Formula, Symmetry, Case, measured, Method, Remark, Result
cubic perovskite HfSrS3, -, -, -, MACE-MPA-0 (machine-learned potential), -, K0 74 GPa
CSiO4, "Imm2, orthorhombic", -, -, DFT-PBEsol, -, cell volume per atom 12.4 Å3/atom
InCl, Cmcm, -2.4% uniaxial strain along [010], -, DFT-PBEsol, without LO-TO splitting, highest Γ-point phonon frequency 139 1/cm
tetragonal TiPbO3, -, -, -, HSEsol, -, calculated energy band gap 2.82 eV
TiCoIrSi6, "P3m1, trigonal", external pressure of 4.5 GPa, -, DFT (LDA), -, electronic density of states near the Fermi level (within about 0.2 eV) 0.385 states/eV per atom
TiO2, "Fm-3m, cubic", lattice parameters set to HfO2 values, -, PET-MAD-S 1.6 (machine-learned potential), -, C11 420.6 GPa; C12 -11.54 GPa; C44 -2.25 GPa
SnGe, "Imm2, orthorhombic", "under biaxial strain of +2% in the (010) plane, other dimensions fixed", -, DFT-r2SCAN, doubtful, electronic density of states near the Fermi level (within about 0.2 eV) 0.090 states/eV per atom
AlScYN3, "I4mm, tetragonal", -, -, SevenNet-0+D3(BJ) (machine-learned potential), -, formation energy per atom -1.58 eV atom⁻¹
zinc blende ScN, -, -, "ScN (Fm-3m): highest zone-centre phonon 340.7 cm⁻¹ (film, spectroscopic ellipsometry)", BLYP, without LO-TO splitting, highest Γ-point phonon frequency 471 1/cm
WAl2NbCo8, P3m1, -, -, PET-OMat-S (machine-learned potential), -, C44 35.05 GPa
Zr3Fe4Sb2, P-62m, "+4.5% uniaxial strain along [11-20], other dimensions held", -, DFT-PBEsol, -, "E_strain 20.47 meV per atom; σ (uniaxial, tension positive) 8.800 GPa"
RuSrO3, "P4/mbm, tetragonal", -, "RuSrO3 (Pnma): ordered moment 1.4 μB (for Ru, neutron powder diffraction)", DFT (LDA), -, electronic density of states near the Fermi level (within about 0.2 eV) 0.662 states/eV per atom; maximum spin magnetic moment on a single atom 0.978 Bohr magnetons